Computed values

## K2PbSnCl6 (#146)
HSE06 results
computed band gap: 3.7 eV

## Cd2La2CuAgP4 (#8)
r2SCAN+rVV10 results
hole mass (harmonic mean over directions): 0.299 m_e

## GeV3C3Sn (Amm2)
PBEsol results
density of states within about 0.2 eV of the Fermi level: 0.653 states/eV per atom
shear modulus (Hill average): 26.60 GPa
Young's modulus (Hill average): 74.96 GPa
Poisson's ratio (Hill average): 0.409
longitudinal speed of sound in a polycrystal: 5.622 km/s
transverse speed of sound in a polycrystal: 2.206 km/s

## C5Si3 (#8)
r2SCAN results
lowest optical phonon at the zone centre (negative if imaginary): 285.7 cm⁻¹

## PdMg5 (#189)
LDA results
formation energy: -0.2 eV/atom

## rutile GeO2, +2.25% shear, axes [001] and [110]
HSE06 results
remark: doubtful: two programs disagree under PBEsol
computed smallest direct gap: 3.816 eV
lab value: unstrained GeO2 (rutile, P42/mnm): band gap = 4.68 eV (10 K, optical absorption)

## Rb3TaSeTe3 (R3m)
HSE06 results
computed smallest direct gap: 2.182 eV

## Sn2Ge2S3Se (#8), biaxial ε∥ = -2%, (001) plane
PBEsol results
remark: doubtful
longest distance from Ge to its first shell of neighbours: 3.087 Å

## ZnSeSC2O6F6 (R3)
r2SCAN+D3(BJ) results
formation energy: -1.4 eV/atom

## In5P4Sb (#8)
MACE-MPA-0 (machine-learned potential) results
elastic Debye temperature: 247.4 K

## Sn2CSi5 (#35)
PBEsol results
bulk modulus: 87 GPa

## LiSrP (#194), constrained to the LiSrAs lattice
PBEsol results
onset of strong absorption (10 per μm): 2.153 eV
reflectance at 589 nm: 36.71 %
refractive index at 589 nm: 4.038
extinction coefficient at 589 nm: 0.374
refractive index at 193 nm: 1.073
extinction coefficient at 193 nm: 1.830